When a neutral O monovacancy (VO) in monoclinic AlScB$_{2}$O$_{6}$ [C2/c] (O-rich) is calculated with r2SCAN meta-GGA, the energy of formation is 6.62 eV.

We ran the study of adsorption in BEEF-vdW (on RPBE's structures) on the (11-21) surface of Ti2MoB6 [P6/mmm] (slab: large) and found that its BEEF-vdW ensemble spread of the Cl* binding energy is 0.13 eV, its BEEF-vdW ensemble spread in ΔE$_{ads}$(OH) is 0.20 eV and its BEEF-vdW ensemble uncertainty in the adsorption energy difference between Cl and OH is 0.12 eV.

When monoclinic Ti$_{3}$O$_{5}$ [C2/m] is calculated with HSE06 hybrid DFT, the computed smallest direct band-gap energy E$_{g}$,dir is 1.39 eV, the theoretical density is 4.18 g/cm^3 and the E$_{hull}$ (compound itself excluded from the hull) is 27 meV/atom. As measured, it has a band gap of 0.14 eV and a density of 4.24 g/cm³ (monoclinic, theoretical density).

We ran HSE06, of the electrons alone, at long wavelengths on tetragonal LaAsO$_{4}$ [I4$_{1}$/a] and found that its refractive index anisotropy (Δn) is 0.019 and its real part of the refractive index is 1.879.

We ran r2SCAN meta-GGA on tetragonal AuRhMn$_{2}$ [P4/nmm] and found that its maximum on-site magnetic moment is 4.03 Bohr magnetons, its magnetic polarization J is 0.00 T, its abs((N_↑ − N_↓)/(N_↑ + N_↓)) at E$_{F}$ is 0.00 % and its energy gain of the FM state over the most stable alternative spin configuration is -135 meV per magnetic atom.

We ran band alignment (HSE06, as a correction to r²SCAN) on a H-type La$_{2}$Si$_{2}$O$_{7}$(001) slab (against: SiC) (remark: from the mean of two faces 0.5 eV apart; about 0.9 eV more on a face of like energy) and found that its valence-band discontinuity ΔE$_{v}$ seen by holes from cubic SiC (HSE06 hybrid functional) is 0.60 eV and its minimum band offset relative to cubic SiC at the most stable surface (HSE06) is 0.60 eV.

When tetragonal Pd$_{4}$Sr$_{3}$H$_{12}$ [P4/mmm] is calculated with r2SCAN meta-GGA, the net magnetization is 0.00 μB/atom.

When a monoclinic Ta$_{2}$Ti$_{2}$NaN$_{5}$(103) slab [C2/m] is calculated with r2SCAN meta-GGA, the γ$_{surf}$ is 1.27 J m⁻².